When B (phase not stated) is measured, the Debye temperature is 1250 K. According to r2SCAN, B (Pnnm) has a largest phonon frequency in the Brillouin zone of 1186 1/cm, a first moment of the normalized phonon density of states of 695 1/cm, a first-moment Debye temperature of 1334 K, a width of the largest phonon bandgap of 139 1/cm, a zero-point energy of 129.3 meV/atom and a specific heat at constant volume at 298 K of 1.03 J/(g K).
According to r2SCAN, RbCa(CO3)F (P-62m) has a largest phonon frequency in the Brillouin zone of 1535 1/cm, a zone-center wavenumber νLO of the highest longitudinal mode of 1535 1/cm, a first moment of the normalized phonon density of states of 424 1/cm, a first-moment Debye temperature of 813 K, a width of the largest phonon bandgap of 298 1/cm and a zero-point energy of 78.8 meV/atom.
According to r2SCAN, AgGeSiP3 (Cm) (remark: may be too low, without LO-TO splitting) has a largest phonon frequency in the Brillouin zone of 518 1/cm.
According to r2SCAN, MnSiON (Pca21) (remark: has imaginary modes; may be too low, without LO-TO splitting) has a largest phonon frequency in the Brillouin zone of 890 1/cm.
At the r2SCAN level, BaTaSbO6 (P-31c) shows a largest phonon frequency in the Brillouin zone of 742 1/cm, a first moment of the normalized phonon density of states of 355 1/cm, a first-moment Debye temperature of 680 K, a width of the largest phonon bandgap of 97 1/cm, a zero-point energy of 65.9 meV/atom and a specific heat at constant volume at 298 K of 0.318 J/(g K).
In experiments on GaTe (monoclinic, C2/m), the Debye temperature is 158 K. At the r²SCAN+rVV10 level, GaTe (R3m) shows a largest phonon frequency in the Brillouin zone of 287 1/cm, a first moment of the normalized phonon density of states of 135 1/cm, a first-moment Debye temperature of 259 K, a width of the largest phonon bandgap of 73 1/cm, a zero-point energy of 25.1 meV/atom and a specific heat at constant volume at 298 K of 0.242 J/(g K).
At the r2SCAN level, Sm2ThS5 (Pnma) shows a largest phonon frequency in the Brillouin zone of 351 1/cm, a zone-center wavenumber νLO of the highest longitudinal mode of 351 1/cm, a first moment of the normalized phonon density of states of 181 1/cm, a first-moment Debye temperature of 347 K, a width of the largest phonon bandgap of 0 1/cm and a zero-point energy of 33.6 meV/atom.
At the r2SCAN level, YBi2InO6 (P21/c) shows a largest phonon frequency in the Brillouin zone of 601 1/cm, a zone-center wavenumber νLO of the highest longitudinal mode of 601 1/cm, a first moment of the normalized phonon density of states of 269 1/cm, a first-moment Debye temperature of 517 K, a width of the largest phonon bandgap of 13 1/cm and a zero-point energy of 50.1 meV/atom.
According to r2SCAN, InAsO3 (R3m) has a largest phonon frequency in the Brillouin zone of 786 1/cm, a first moment of the normalized phonon density of states of 339 1/cm, a first-moment Debye temperature of 650 K, a width of the largest phonon bandgap of 64 1/cm, a zero-point energy of 63.0 meV/atom and a specific heat at constant volume at 298 K of 0.407 J/(g K).
At the r²SCAN+U level, Mg6CoO8 (Fm-3m) shows a largest phonon frequency in the Brillouin zone of 685 1/cm, a zone-center wavenumber νLO of the highest longitudinal mode of 685 1/cm, a first moment of the normalized phonon density of states of 412 1/cm, a first-moment Debye temperature of 790 K, a width of the largest phonon bandgap of 0 1/cm and a zero-point energy of 76.6 meV/atom.
At the r²SCAN+rVV10 level, Bi2OF4 (C2/c) shows a largest phonon frequency in the Brillouin zone of 543 1/cm, a zone-center wavenumber νLO of the highest longitudinal mode of 536 1/cm, a first moment of the normalized phonon density of states of 229 1/cm, a first-moment Debye temperature of 440 K, a width of the largest phonon bandgap of 0 1/cm and a zero-point energy of 42.7 meV/atom.
In the lab, CoSbS (Pbca) shows a Debye temperature of 426 K (orthorhombic Pbca, single crystal, calorimetric, heat capacity). At the r2SCAN level, paracostibite CoSbS shows a largest phonon frequency in the Brillouin zone of 367 1/cm, a zone-center wavenumber νLO of the highest longitudinal mode of 367 1/cm, a first moment of the normalized phonon density of states of 231 1/cm, a first-moment Debye temperature of 442 K, a width of the largest phonon bandgap of 28 1/cm and a zero-point energy of 42.9 meV/atom.